Simulation summary

Within BLYP, H-phase Ti2AlN (-1% biaxial strain in the (0001) plane) is found to have a density of states within about 0.2 eV of the Fermi energy of 0.492 states/eV per atom, an E_strain of 2.525 meV atom⁻¹ and an average in-plane normal stress (+ tensile, − compressive) of -3.134 GPa.
trigonal intermetallic CuIr [P-3m1, #164] (on the lattice of RuIr) was studied in LDA (VWN), where its density of states within about 0.2 eV of the Fermi energy equals 0.901 states/eV per atom and its Fermi-surface average of v_F equals 3.958 10⁵ m/s.
cubic Rb (rubidium) [Im-3m, #229] was studied in LDA, where its density of states within about 0.2 eV of the Fermi energy equals 0.889 states/eV per atom, its Fermi-surface average of v_F equals 7.026 10⁵ m/s, its Voigt–Reuss–Hill shear modulus equals 0.95 GPa, its Hill-averaged Young's modulus equals 2.62 GPa, its elastic modulus C11 equals 3.87 GPa and its elastic modulus C12 equals 3.53 GPa. Measurements on Rb (Im-3m) find a shear modulus of 0.912 GPa (bcc (A2)), a Young's modulus of 2.35 GPa (bcc, 298 K), a C11 of 2.96 GPa (single crystal, 298 K) and a C12 of 2.5 GPa (cubic, single crystal, 170 K).
Within r2SCAN, tetragonal niobium zirconium nitride NbZrN2 [P4/nmm, #129] is found to have a density of states within about 0.2 eV of the Fermi energy of 0.352 states/eV per atom.
Within LDA, CaZn2Sb2 [P-3m1] (-0.5% biaxial strain in the (0001) plane) is found to have a density of states within about 0.2 eV of the Fermi energy of 0.028 states/eV per atom, an E_strain of 0.369 meV atom⁻¹ and an average in-plane normal stress (+ tensile, − compressive) of -0.551 GPa.
cubic intermetallic LiIrAl2 [Fm-3m, #225] (on the lattice of LiIrGa2) was studied in LAK, where its density of states within about 0.2 eV of the Fermi energy equals 0.372 states/eV per atom and its Fermi-surface average of v_F equals 8.149 10⁵ m/s.
Within RPBE, rock salt titanium nitride [Fm-3m, #225] (-2% uniaxial strain along [111]) is found to have a density of states within about 0.2 eV of the Fermi energy of 0.439 states/eV per atom, a Fermi-surface average of v_F of 6.768 10⁵ m/s, a Drude plasma energy ħω_p averaged over directions of 7.540 eV, an intraband plasma frequency ω_p (E ∥ ab) of 7.472 eV, a bare c-axis plasma frequency ω_p,c of 7.676 eV and an orientationally averaged ρλ figure of merit of 6.133 10⁻¹⁶ Ω m². As measured, unstrained TiN (Fm-3m) has a plasma energy of 7 eV.
hcp hafnium (at 1 GPa) was studied in r2SCAN, where its density of states within about 0.2 eV of the Fermi energy equals 0.666 states/eV per atom, its Fermi-surface average of v_F equals 4.261 10⁵ m/s, its Drude plasma energy ħω_p averaged over directions equals 4.305 eV, its intraband plasma frequency ω_p (E ∥ ab) equals 4.229 eV, its bare c-axis plasma frequency ω_p,c equals 4.454 eV and its orientationally averaged ρλ figure of merit equals 14.00 10⁻¹⁶ Ω m².
face-centered cubic aluminum was studied in LDA, where its density of states within about 0.2 eV of the Fermi energy equals 0.384 states/eV per atom, its Fermi-surface average of v_F equals 15.01 10⁵ m/s, its Drude plasma energy ħω_p averaged over directions equals 12.57 eV and its orientationally averaged ρλ figure of merit equals 4.949 10⁻¹⁶ Ω m². Experimentally, Al (Fm-3m) has a plasma energy of 12.5 eV (by fitting optical data) and a product of resistivity and mean free path of 7.6 10⁻¹⁶ Ω m² (single crystal, by Fuchs' model, residual resistivity against thickness).
α-diplatinum silicide (+1.5% biaxial strain in the (001) plane) was studied in PBEsol, where its density of states within about 0.2 eV of the Fermi energy equals 0.339 states/eV per atom, its Fermi-surface average of v_F equals 7.887 10⁵ m/s, its Drude plasma energy ħω_p averaged over directions equals 6.840 eV, its intraband plasma frequency ω_p (E ∥ ab) equals 5.984 eV, its bare c-axis plasma frequency ω_p,c equals 8.290 eV and its orientationally averaged ρλ figure of merit equals 10.93 10⁻¹⁶ Ω m².
tetragonal Ni2Si (dinickel silicide) [I4/mmm, #139] was studied in r2SCAN, where its density of states within about 0.2 eV of the Fermi energy equals 0.439 states/eV per atom and its Fermi-surface average of v_F equals 6.066 10⁵ m/s.
Within PBEsol, hexagonal close-packed yttrium (remark: doubtful: the k-mesh, or the interpolation on it, may be too coarse) is found to have a density of states within about 0.2 eV of the Fermi energy of 1.942 states/eV per atom.
Within TPSS, MoPt [Pmma] is found to have a density of states within about 0.2 eV of the Fermi energy of 0.710 states/eV per atom and a Fermi-surface average of v_F of 3.840 10⁵ m/s.
hexagonal zirconium tantalum hafnium nitride Zr2TaHfN4 [P-6m2, #187] was studied in PBEsol, where its density of states within about 0.2 eV of the Fermi energy equals 0.362 states/eV per atom, its Voigt–Reuss–Hill shear modulus equals 172.1 GPa, its Hill-averaged Young's modulus equals 431.1 GPa, its elastic modulus C11 equals 549.0 GPa, its elastic modulus C12 equals 160.1 GPa and its elastic modulus C13 equals 155.6 GPa.
hexagonal Os (osmium) [P63/mmc, #194] (+2.25% shear strain between [0001] and [1-100]) was studied in PBEsol, where its density of states within about 0.2 eV of the Fermi energy equals 0.591 states/eV per atom, its Fermi-surface average of v_F equals 7.978 10⁵ m/s, its Drude plasma energy ħω_p averaged over directions equals 8.583 eV, its orientationally averaged ρλ figure of merit equals 5.474 10⁻¹⁶ Ω m², its E_strain equals 5.980 meV atom⁻¹ and its stress in shear equals 6.128 GPa.
tetragonal lanthanum dicarbide [I4/mmm, #139] was studied in PBE, where its density of states within about 0.2 eV of the Fermi energy equals 0.343 states/eV per atom and its Fermi-surface average of v_F equals 7.144 10⁵ m/s.
full-Heusler ScAu2Al was studied in MS2, where its density of states within about 0.2 eV of the Fermi energy equals 0.426 states/eV per atom and its Fermi-surface average of v_F equals 7.340 10⁵ m/s.
trigonal hafnium titanium carbide Hf2TiC3 [P-3m1, #164] was studied in LDA, where its density of states within about 0.2 eV of the Fermi energy equals 0.145 states/eV per atom, its Voigt–Reuss–Hill shear modulus equals 192.8 GPa, its Hill-averaged Young's modulus equals 466.3 GPa, its elastic modulus C11 equals 517.2 GPa, its elastic modulus C12 equals 134.6 GPa and its elastic modulus C13 equals 151.3 GPa.
trigonal intermetallic AlCu [P3m1, #156] was studied in LDA, where its density of states within about 0.2 eV of the Fermi energy equals 0.286 states/eV per atom and its Fermi-surface average of v_F equals 7.840 10⁵ m/s.
Within r2SCAN, Pd [Fm-3m] (-3% biaxial strain in the (001) plane) is found to have a density of states within about 0.2 eV of the Fermi energy of 1.931 states/eV per atom, a Fermi-surface average of v_F of 3.090 10⁵ m/s, a Drude plasma energy ħω_p averaged over directions of 7.511 eV, an intraband plasma frequency ω_p (E ∥ ab) of 7.621 eV, a bare c-axis plasma frequency ω_p,c of 7.285 eV and an orientationally averaged ρλ figure of merit of 4.199 10⁻¹⁶ Ω m². Experiment gives unstrained Pd (Fm-3m) a plasma energy of 5.5 eV, a plasma energy of 6.5 eV (crystalline, Drude fit) and a plasma energy of 5.46 eV (Drude fit by eye to infrared optical constants).
Within LDA (VWN), fcc copper (+1% uniaxial strain along [111]) is found to have a density of states within about 0.2 eV of the Fermi energy of 0.296 states/eV per atom, a Fermi-surface average of v_F of 10.99 10⁵ m/s, a Drude plasma energy ħω_p averaged over directions of 9.111 eV, an intraband plasma frequency ω_p (E ∥ ab) of 9.118 eV, a bare c-axis plasma frequency ω_p,c of 9.096 eV and an orientationally averaged ρλ figure of merit of 6.543 10⁻¹⁶ Ω m². In experiments on unstrained Cu (Fm-3m), the plasma energy is 8.8 eV (Drude fit to optical data), the plasma energy is 8.7 eV (Drude fit with constant interband permittivity) and the plasma energy is 8.76 eV (Drude fit to optical data).
Within LDA (VWN), rock salt yttrium monosulfide is found to have a density of states within about 0.2 eV of the Fermi energy of 0.439 states/eV per atom and a Fermi-surface average of v_F of 9.014 10⁵ m/s.
Within PBE, trigonal intermetallic AuPd2AgSn2 [P-3m1, #164] (on the lattice of AuPd2InSn2) is found to have a density of states within about 0.2 eV of the Fermi energy of 0.376 states/eV per atom.
Within revPBE, AlB2-type yttrium diboride is found to have a density of states within about 0.2 eV of the Fermi energy of 0.319 states/eV per atom and a Fermi-surface average of v_F of 6.075 10⁵ m/s.
Within r2SCAN, rock salt tantalum carbide [Fm-3m, #225] is found to have a density of states within about 0.2 eV of the Fermi energy of 0.304 states/eV per atom, a Fermi-surface average of v_F of 9.963 10⁵ m/s, a Drude plasma energy ħω_p averaged over directions of 8.437 eV and an orientationally averaged ρλ figure of merit of 7.005 10⁻¹⁶ Ω m². Experiment gives it a plasma energy of 7.9 eV (fit to optical phase data).
L11 PtCu [R-3m, #166] (+4.5% uniaxial strain along [0001], other dimensions held) was studied in PBEsol (remark: doubtful), where its density of states within about 0.2 eV of the Fermi energy equals 0.422 states/eV per atom and its E_strain equals 27.02 meV atom⁻¹.
hexagonal zirconium molybdenum nitride Zr2MoN [P63/mmc, #194] was studied in PBEsol, where its density of states within about 0.2 eV of the Fermi energy equals 1.008 states/eV per atom.
Within PBEsol, γ-titanium aluminide (+3% biaxial strain in the (001) plane) is found to have a density of states within about 0.2 eV of the Fermi energy of 0.929 states/eV per atom, a Fermi-surface average of v_F of 3.645 10⁵ m/s, a Drude plasma energy ħω_p averaged over directions of 4.766 eV, an intraband plasma frequency ω_p (E ∥ ab) of 4.949 eV, a bare c-axis plasma frequency ω_p,c of 4.378 eV and an orientationally averaged ρλ figure of merit of 8.851 10⁻¹⁶ Ω m².
TaW3 [P4/mmm] was studied in PBEsol, where its density of states within about 0.2 eV of the Fermi energy equals 0.366 states/eV per atom, its Fermi-surface average of v_F equals 7.723 10⁵ m/s, its Drude plasma energy ħω_p averaged over directions equals 7.286 eV, its intraband plasma frequency ω_p (E ∥ ab) equals 7.287 eV, its bare c-axis plasma frequency ω_p,c equals 7.283 eV and its orientationally averaged ρλ figure of merit equals 8.939 10⁻¹⁶ Ω m².
1T-lithium titanium disulfide [P-3m1, #164] (+1.6% biaxial strain in the (11-20) plane) was studied in LDA, where its density of states within about 0.2 eV of the Fermi energy equals 0.484 states/eV per atom, its Fermi-surface average of v_F equals 3.927 10⁵ m/s, its E_strain equals 3.726 meV atom⁻¹ and its average in-plane normal stress (+ tensile, − compressive) equals 2.548 GPa.
NaCl-type tin arsenide (at 3 GPa) was studied in WC, where its density of states within about 0.2 eV of the Fermi energy equals 0.308 states/eV per atom and its Fermi-surface average of v_F equals 15.18 10⁵ m/s.
Within PBEsol, hcp Re [P63/mmc] is found to have a density of states within about 0.2 eV of the Fermi energy of 0.845 states/eV per atom, a Fermi-surface average of v_F of 5.571 10⁵ m/s, a Drude plasma energy ħω_p averaged over directions of 7.763 eV, an intraband plasma frequency ω_p (E ∥ ab) of 7.144 eV, a bare c-axis plasma frequency ω_p,c of 8.873 eV and an orientationally averaged ρλ figure of merit of 5.817 10⁻¹⁶ Ω m².